Computed values

rhombohedral cesium germanium bromide (R3m, rhombohedral), gallium at the germanium position, on 1 of 7 sublattice sites by DFT (PBEsol) => cell parameter a 7.726 Å, cell length c 9.530 Å, average distance from the dopant site to its 6 nearest neighbors 2.740 Å, atomic volume change ΔΩ/Ω0 -1.446 %
ordered Hf₀.₇₅Zr₀.₂₅N (Pm3̄m, cubic) by DFT (PBEsol) => cell parameter a 4.514 Å
ordered MgGe₀.₅Si₀.₅N₂ (P2₁, monoclinic) by DFT (PBE) => cell parameter a 5.432 Å, b lattice parameter 5.113 Å, cell length c 6.582 Å, D_calc 3.731 g/cm³, mean nearest-neighbor separation 1.864 Å, conventional unit-cell parameter β 90.14 deg
ordered TiCl₁.₅Br₁.₅, 2D form by DFT (PBE) => cell parameter a 6.352 Å, distance between the outermost atomic planes 2.898 Å
α-GeSe (Pnma) by rev-vdW-DF2 => cell parameter a 11.07 Å, b lattice parameter 3.898 Å, cell length c 4.373 Å, D_calc 5.335 g/cm³, mean nearest-neighbor separation 2.585 Å, average interlayer spacing 5.536 Å [measured: a = 10.818, b = 3.833, c = 4.388 Å (powder XRD, on the paper's own axes), density 5.6 g/cm³ (orthorhombic, 298 K)]
zirconium carbosulfide MAX phase, titanium at the zirconium position, on 1 of 16 sublattice sites by DFT (r2SCAN) => cell parameter a 3.417 Å, cell length c 12.14 Å, average distance from the dopant site to its 3 nearest neighbors 2.223 Å, atomic volume change ΔΩ/Ω0 -1.059 %
intermetallic NiCuAl (P3m1, trigonal) by DFT (PBE) => cell parameter a 2.685 Å, cell length c 6.039 Å, D_calc 6.570 g/cm³, mean nearest-neighbor separation 2.491 Å, shortest interatomic contact 2.457 Å
alpha-silicon nitride, antimony at the silicon position (site 2 of 2), on 1 of 12 sublattice sites by DFT (PBE) => cell parameter a 7.999 Å, cell length c 5.687 Å, average distance from the dopant site to its 4 nearest neighbors 2.045 Å, atomic volume change ΔΩ/Ω0 5.000 %
SnGe₂N₄ (Cc, monoclinic), iron at the germanium position (site 2 of 2), dopant: Fe, 25% by DFT (r2SCAN) => cell parameter a 6.923 Å, b lattice parameter 10.16 Å, cell length c 6.075 Å, average distance from the dopant site to its 4 nearest neighbors 1.923 Å, atomic volume change ΔΩ/Ω0 1.427 %
titanium monosilicide (Cmmm, orthorhombic), arsenic at the silicon position, +0.8% (010) epitaxial strain, dopant fraction 1/16 by DFT (PBEsol) => cell parameter a 3.660 Å, b lattice parameter 4.142 Å, cell length c 3.816 Å, average distance from the dopant site to its 12 nearest neighbors 2.786 Å, atomic volume change ΔΩ/Ω0 1.691 %
HfTi2VO8 (Cmmm) by DFT (PBEsol) => cell parameter a 6.537 Å, b lattice parameter 6.558 Å, cell length c 5.973 Å
Cu3Au-type NiPt₃ by DFT (PBE) (remark: not the ground state) => cell parameter a 3.873 Å, D_calc 18.40 g/cm³, mean nearest-neighbor separation 2.739 Å, shortest interatomic contact 2.739 Å
orthorhombic BaF2 (Pnma) by DFT (PBE) => cell parameter a 6.791 Å, b lattice parameter 4.109 Å, cell length c 7.987 Å, D_calc 5.225 g/cm³, mean nearest-neighbor separation 2.647 Å, shortest interatomic contact 2.631 Å [measured: density 5.409 g/cm³ (orthorhombic)]
pyrite-type palladium diarsenide, sulfur at the arsenic position, dopant: S, 6.25% by DFT (PBE) => cell parameter a 6.069 Å, average distance from the dopant site to its 4 nearest neighbors 2.487 Å, atomic volume change ΔΩ/Ω0 -0.320 %
wurtzite zinc selenide, aluminum at the zinc position, on 1 of 18 sublattice sites by DFT (PBEsol) => cell parameter a 4.004 Å, cell length c 6.548 Å, average distance from the dopant site to its 4 nearest neighbors 2.434 Å, atomic volume change ΔΩ/Ω0 1.385 %
TiFeB2 (Pmn21) by DFT (PBE) (remark: not the ground state) => cell parameter a 3.017 Å, b lattice parameter 5.583 Å, cell length c 4.384 Å, D_calc 5.637 g/cm³, mean nearest-neighbor separation 1.999 Å, shortest interatomic contact 1.782 Å
LiGeTaO₅ (C2/c, monoclinic) by DFT (PBEsol) => cell parameter a 7.609 Å, b lattice parameter 8.122 Å, cell length c 7.505 Å, D_calc 5.608 g/cm³, mean nearest-neighbor separation 1.829 Å, conventional unit-cell parameter β 119.6 deg [measured: a = 7.589, b = 8.13, c = 7.509 Å (diffraction structure determination, on the paper's own axes)]
ε-dititanium nitride (P4₂/mnm, tetragonal) by DFT (PBEsol) => cell parameter a 4.909 Å, cell length c 3.007 Å, D_calc 5.028 g/cm³, mean nearest-neighbor separation 2.061 Å, shortest interatomic contact 2.061 Å [measured: a = 4.94, c = 3.03 Å (ε, tetragonal), density 4.913 g/cm³ (X-ray density)]
ordered PbMo₀.₅W₀.₅O₄ (I4̄, tetragonal) by DFT (PBEsol) => cell parameter a 5.440 Å, cell length c 11.93 Å
titanium tantalum niobium carbide TiTa₂NbC₄ (P2/m, monoclinic), boron at the carbon position (next to 1 Nb, 3 Ta and 2 Ti), dopant: B, 25% by DFT (PBEsol) => cell parameter a 5.439 Å, b lattice parameter 3.141 Å, cell length c 5.442 Å, average distance from the dopant site to its 6 nearest neighbors 2.239 Å, atomic volume change ΔΩ/Ω0 2.087 %
ZrTa2C3 (P-3m1) by DFT (PBE) => cell parameter a 3.213 Å, cell length c 7.881 Å
YAlO3 (Imma) by DFT (PBEsol) => cell parameter a 5.197 Å, b lattice parameter 7.416 Å, cell length c 5.241 Å
C15 ZrZn2 (Fd-3m) by DFT (r2SCAN) => cell parameter a 7.346 Å [measured: a = 7.381 Å (MgCu2 type)]
MoTaS₂Se₂ (P3m1, trigonal), phosphorus at the sulfur position (next to 3 Ta), on 1 of 8 sublattice sites by PBE+D3(BJ) => cell parameter a 3.293 Å, cell length c 12.33 Å, average distance from the dopant site to its 3 nearest neighbors 2.437 Å, atomic volume change ΔΩ/Ω0 -0.037 %
ordered Sc₀.₆In₀.₂Al₀.₂N (I4mm, tetragonal) by DFT (LDA) => cell parameter a 3.119 Å, cell length c 22.02 Å, D_calc 5.374 g/cm³, mean nearest-neighbor separation 2.112 Å, shortest interatomic contact 2.007 Å
ordered In₁.₅Ga₀.₅O₃ (R3, rhombohedral) by DFT (PBEsol) => cell parameter a 5.392 Å, cell length c 14.23 Å, D_calc 7.093 g/cm³, mean nearest-neighbor separation 2.050 Å, avg. distance from In to its 6 NNs 2.193 Å
ordered AlSb₀.₂₅P₀.₂₅As₀.₅ (Pm, monoclinic) by DFT (r2SCAN) => cell parameter a 6.673 Å, b lattice parameter 4.055 Å, cell length c 7.028 Å
YbMg2SbBi (P3m1), K substituting for Yb, 16.7% K by DFT (PBE) => cell parameter a 4.736 Å, cell length c 7.679 Å, average distance from the dopant site to its 6 nearest neighbors 3.413 Å, atomic volume change ΔΩ/Ω0 1.683 %
CsP₄F₁₃ (I4̄, tetragonal) by DFT (PBE) (remark: doubtful) => cell parameter a 10.05 Å
ruthenium diboride (Pmmn, orthorhombic), silver at the ruthenium position, on 1 of 16 sublattice sites by DFT (PBEsol) => cell parameter a 2.853 Å, b lattice parameter 4.642 Å, cell length c 4.039 Å, average distance from the dopant site to its 8 nearest neighbors 2.268 Å, atomic volume change ΔΩ/Ω0 0.860 %
titanium tungsten carbide Ti₃W₃C₅ (Cm, monoclinic), hafnium at the titanium position (site 1 of 2), on 1 of 9 sublattice sites by DFT (PBEsol) => cell parameter a 5.273 Å, b lattice parameter 9.138 Å, cell length c 5.299 Å, average distance from the dopant site to its 5 nearest neighbors 2.186 Å, atomic volume change ΔΩ/Ω0 1.313 %
AgHF2 (R-3m), Mn substituting for Ag, 1 in 8 by DFT (PBEsol) => cell parameter a 3.542 Å, cell length c 14.83 Å, average distance from the dopant site to its 6 nearest neighbors 2.110 Å, atomic volume change ΔΩ/Ω0 -3.245 %